Simulation summary

triclinic C8H10N2O6 (P1, triclinic), -1.2% strain applied along the [100] axis; mBJ; calculated band gap 4.02 eV
CaLaIr4As4 (P4/mmm), +3% biaxial strain in the (001) plane; DFT-HSE06; calculated band gap 0.00 eV
MoCu3Co2 (P-6m2); DFT-PBEsol; calculated band gap 0.00 eV
rutile WO2 (P42/mnm), at 4.5 GPa; DFT-HSE06; calculated band gap 0.00 eV
trigonal Mn2Ga2Si (P-3m1, trigonal); DFT (LDA); calculated band gap 0.00 eV
trigonal CsLiAgF6 (P-31c, trigonal); DFT-PBEsol; calculated band gap 0.00 eV
tetragonal SrCaMgSi7 (P-4m2, tetragonal); DFT-r2SCAN; calculated band gap 0.00 eV
tetragonal Sr2ZrNi3Sb4 (P-4m2, tetragonal); DFT-r2SCAN; calculated band gap 0.00 eV
cubic Ir3GaC (Pm-3m, cubic); DFT-HSE06; calculated band gap 0.00 eV
hexagonal Zr6GaP2 (P-62m, hexagonal), +3% biaxial strain in (0001), no Poisson relaxation; DFT-HSE06; calculated band gap 0.00 eV
triclinic C18H10Cl2O2S2 (P-1, triclinic), 4.5 GPa; DD-r2SCANH; calculated band gap 2.41 eV; vs experiment: C18H10Cl2O2S2 (P-1) at ambient pressure: optical gap = 2.08 eV (295 K, optical spectroscopy)
monoclinic Bi6Se5 (C2/m, monoclinic); DFT-r2SCAN; calculated band gap 0.00 eV
rhombohedral MgTi2TaO6 (R3, rhombohedral), biaxial ε∥ = -0.8%, (0001) plane; DFT-r2SCAN; calculated band gap 0.00 eV
hexagonal CaAuBi (P63mc, hexagonal), biaxial ε∥ = +3%, (0001) plane; DFT-HSE06; calculated band gap 0.00 eV
orthorhombic CoMn7B4 (Amm2, orthorhombic), at the lattice parameters of CoNi7B4; DFT-PBEsol (remark: doubtful); calculated band gap 0.00 eV
Sr2PbO4 (I4/mmm); DFT-HSE06; calculated band gap 2.55 eV; vs experiment: Sr2PbO4 (orthorhombic Pbam): band gap = 1.75 eV (powder, 300 K, UV-Vis diffuse reflectance)
orthorhombic Cs2TlBr3 (Immm, orthorhombic); DFT (LDA); calculated band gap 3.51 eV
Cu3SbSe4 (Pc); DFT-HSE06; calculated band gap 0.00 eV; vs experiment: Cu3SbSe4 (I-42m): band gap = 0.3 eV (direct, approximate)
monoclinic Pr2Ru2Al2C (C2/m, monoclinic); r2SCAN+SOC; calculated band gap 0.00 eV
tetragonal SrSi6 (P4/mmm, tetragonal); DFT (LDA); calculated band gap 0.00 eV
joséite-B (Bi4Te2S); HSE06+D3(BJ); calculated band gap 0.00 eV
orthorhombic Hf4ZrSnN8 (Amm2, orthorhombic); MS2; calculated band gap 0.27 eV
monoclinic Au6In2Ag (C2/m, monoclinic); DFT-PBEsol; calculated band gap 0.00 eV
tetragonal Nb3MoRu2 (P4/mmm, tetragonal), +1.5% strain applied along the [001] axis; DFT-HSE06; calculated band gap 0.00 eV